Calculated properties

* ZnCr2Se4 (Fd-3m): LAK formation energy -0.86 eV/atom
* rutile RuO₂: PBE formation energy -1.02 eV/atom; vs expt.: formation enthalpy -313.5 kJ/mol (298.15 K, solid-electrolyte emf with measured heat capacities)
* LiGdF₄ (I4₁/a, #88): optB88-vdW formation energy -3.94 eV/atom
* Pb₇O₄(BO₃)Br₃ (C2/c, #15): r2SCAN+rVV10, corrected for spin-orbit coupling formation energy -1.38 eV/atom